[DFT-PBE] cubic BaFBr (F4̄3m, no. 216), pressure: 4 GPa: atomic volume = 28.2 A^3/atom; vs experimental value: BaFBr (P4/nmm) at ambient pressure: volume 25.20 Å³/atom (diffraction)
[DFT-PBEsol] Hf4SiC (Imma): formation enthalpy = -0.36 eV atom⁻¹
[DFT (r2SCAN)] tetragonal PtGe₃Se₃Te (P4/mmm, no. 123), uniaxial [110] strain of +2%, laterally clamped: E_strain = 3.045 meV/atom, longitudinal stress in uniaxial tension (+) or compression (−) = 2.373 GPa
[MS2] triclinic CdAl₂Se₂Te₂ (P1, no. 1) (remark: doubtful: it includes the strain energy of another functional's geometry): energy relative to the C2 ordering with 67% unlike pairs = 42.37 meV/atom
[DFT (r2SCAN)] SrHfO3 (P4/mbm), +1.5% uniaxial strain along [110], other dimensions held: E_strain = 2.759 meV/atom, longitudinal stress in uniaxial tension (+) or compression (−) = 4.547 GPa
[HSE06@PBE] In5AlP4As2 (Cm): calculated direct gap E_g,dir = 1.212 eV
[MEAM (force field)] rhombohedral CSi₇ (R3, no. 146), -1% uniaxial strain parallel to [112̄0]: E_strain = -18.73 meV/atom, longitudinal stress in uniaxial tension (+) or compression (−) = -1.178 GPa
[DFT-PBE] rhombohedral GaP (R3̄m, no. 166): atomic volume = 21.0 A^3/atom; vs experimental value: GaP (F-43m): volume 20.24 Å³/atom (diffraction)
[DFT-PBE] trigonal Ru₃Co₆Cu₅ (P3m1, no. 156): magnetization M = 0.55 μB per atom
[PBE+D3(BJ)] trigonal ordered GaTe₀.₂₅Se₀.₅S₀.₂₅ (P3m1, no. 156), +1.5% (0001) biaxial strain: atomic volume = 25.5 A^3/atom
[DFT-PBE] orthorhombic Li₂AgSb (Cmcm, no. 63), +1.6% (001) biaxial strain: E_strain = 1.716 meV/atom, direction-averaged in-plane stress σ_ip (positive for tension) = 0.887 GPa
[hybrid DFT (HSE06)] Na2NiF6 (Fm-3m): calculated electronic band gap = 3.96 eV
[DFT (LDA)] trigonal Si₆C₅Ge (P3m1, no. 156): formation enthalpy = -0.04 eV atom⁻¹
[PW91] cubic ZrTaC₂ (Fd3̄m, no. 227): formation enthalpy = -0.91 eV atom⁻¹
[hybrid DFT (HSE06)] rhombohedral BiFeO₃ (R3c, no. 161), (0001) plane strained biaxially by -2.25%, remaining dimensions unchanged: magnetization M = 0.00 μB per atom; vs experimental value: BiFeO3 (perovskite): saturation moment per atom 0.01 μB (in a saturating field, 5 K, weak ferromagnetism of canted antiferromagnet, epitaxial film, SQUID magnetometry)
[RPBE] tetragonal ordered Cd₂Sn₀.₅Si₀.₅O₄ (I4̄, no. 82), +1.5% uniaxial strain parallel to [001]: atomic volume = 16.2 A^3/atom
[MACE-MPA-0+D3(BJ) (machine-learned potential)] NaBH8O7 (P-1), +2% biaxial strain in the (001) plane, other dimensions held: E_strain = 1.420 meV/atom, direction-averaged in-plane stress σ_ip (positive for tension) = 1.243 GPa
[PET-MAD-S 1.6 (machine-learned potential)] rhombohedral VAl₅ (R3̄c, no. 167), +2% (0001) biaxial strain: E_strain = 6.762 meV/atom, direction-averaged in-plane stress σ_ip (positive for tension) = 3.468 GPa
[GFN1-xTB (tight binding)] hexagonal AuC₆ (P6/mmm, no. 191), pressure: 9 GPa (remark: doubtful: it relaxed to a cell whose proportions differ from the given one's by over 8%): N(E) within ~0.2 eV of E_F = 0.291 states/eV per atom
[rVV10] orthorhombic PdSeS (Pca2₁, no. 29), -0.75% (001) biaxial strain: calculated electronic band gap = 0.00 eV; vs experimental value: unstrained PdSeS (PdS2 type): band gap 0.65 eV
[PET-MAD-S 1.6 (machine-learned potential)] cubic PbTiO₃ (Pm3̄m, no. 221), pressure: 5 GPa: atomic volume = 11.9 A^3/atom; vs experimental value: PbTiO3 (P4mm) at ambient pressure: volume 12.68 Å³/atom (298 K, diffraction)
[PET-OMAD-S+D3(BJ) (machine-learned potential)] rhombohedral ZrSn₃S₈ (R3̄m, no. 166): compression modulus = 45 GPa
[DFT (LDA)] cubic TiSi (F4̄3m, no. 216): atomic volume = 22.7 A^3/atom
[hybrid DFT (HSE06)] monoclinic Li₄Nb₃Mn₃Te₂O₁₆ (Cm, no. 8) (remark: not the ground state): maximum spin magnetic moment on a single atom = 4.160 μ_B
[r2SCAN+D3(BJ)] Sb2SeTe2, sheet, -0.75% uniaxial strain along a shortest lattice vector (remark: doubtful): EA = 4.13 eV
[PET-OMAD-S (machine-learned potential)] Pd2SeTe (P-6m2), +2% biaxial strain in the (11-20) plane: E_strain = 4.000 meV/atom, direction-averaged in-plane stress σ_ip (positive for tension) = 1.587 GPa
[DFT-PBEsol] Hf3C2N (C2/m), +2.25% biaxial strain in the (010) plane: N(E) within ~0.4 eV of E_F = 0.201 states/eV per atom, E_strain = 21.46 meV/atom, direction-averaged in-plane stress σ_ip (positive for tension) = 12.44 GPa
[r2SCAN+D3(BJ)] monoclinic SnZnO₂ (Cm, no. 8) (remark: doubtful: it includes the strain energy of another functional's geometry): formation enthalpy = -1.49 eV atom⁻¹
[DFT-PBE] beta-Si₃N₄, relaxed from P63 (remark: without LO-TO splitting): maximum zone-center phonon frequency (no LO-TO splitting) = 1027 1/cm; vs experimental value: highest zone-centre phonon 1045 cm⁻¹ (beta, ceramic, 300 K, micro-Raman)
[DFT-PBE] tetragonal ordered CoGa₀.₅Al₀.₅ (P4/mmm, no. 123), +2% (110) biaxial strain: N(E) within ~0.2 eV of E_F = 0.557 states/eV per atom, average v_F = 2.491 10⁵ m/s, E_strain = 9.670 meV/atom, direction-averaged in-plane stress σ_ip (positive for tension) = 6.333 GPa
[DFT-PBEsol] ScInN2 (R-3m): calculated electronic band gap = 1.84 eV
[PET-MAD-S 1.6 (machine-learned potential)] rhombohedral TaMoCSi (R3m, no. 160): stiffness matrix element C44 = 107.1 GPa, Voigt-Reuss-Hill Poisson ratio ν_VRH = 0.312, aggregate compressional wave velocity V_P = 5.783 km s⁻¹, transverse sound velocity v_t of the polycrystalline aggregate = 3.023 km s⁻¹, Debye temperature from elastic wave velocities = 424.6 K